Calculated properties

Within r²SCAN+rVV10, Sb(BO3)(TeO3) (space group P21) is found to have a volume of 13.0 Å³ per atom.
Within r²SCAN+U, MnNi2O4 (space group Cmmm) is found to have a volume of 10.2 Å³ per atom.
Within r²SCAN+rVV10, NH8In8PI10 (space group P1) is found to have a volume of 28.1 Å³ per atom.
Within r²SCAN+rVV10, ordered BeTe0.8S0.2 (space group Cc) is found to have a volume of 20.6 Å³ per atom.
LaScN2 (space group R-3m) was studied in HSE06 hybrid DFT, where its volume equals 14.7 Å³ per atom.
Within r²SCAN+rVV10, Ga2Se5 (space group Pnn2) is found to have a volume of 25.5 Å³ per atom.
Zn5V (space group Cmmm) was studied in r2SCAN meta-GGA, where its volume equals 14.1 Å³ per atom.
VRhCa2O6 (space group P2_1/c) was studied in r²SCANh, where its volume equals 10.8 Å³ per atom.
CaScAsF2 (space group P3m1) was studied in r2SCAN meta-GGA, where its volume equals 16.9 Å³ per atom.
Within r2SCAN meta-GGA, Cu6WO12 (space group R-3) is found to have a volume of 11.1 Å³ per atom.
Within r2SCAN meta-GGA, TaTiN2 (space group P4/mmm) is found to have a volume of 10.1 Å³ per atom.
Within r2SCAN meta-GGA, NbSn2AlO6 (space group R3) is found to have a volume of 16.1 Å³ per atom.
Within r²SCAN+rVV10, PtS2 (space group P6_3mc) is found to have a volume of 19.3 Å³ per atom. In experiments on PtS2 (P-3m1), the volume is 18.26 Å³/atom (diffraction).
Within r2SCAN meta-GGA, HfNiGe2O7 (space group P1) is found to have a volume of 12.4 Å³ per atom.
ordered Cs0.5K0.5AlO2 (space group Pca2_1) was studied in r2SCAN meta-GGA, where its volume equals 15.8 Å³ per atom.
Within r²SCAN+rVV10, LiMg11HgAu5Al6O24 (space group P-1) is found to have a volume of 10.2 Å³ per atom.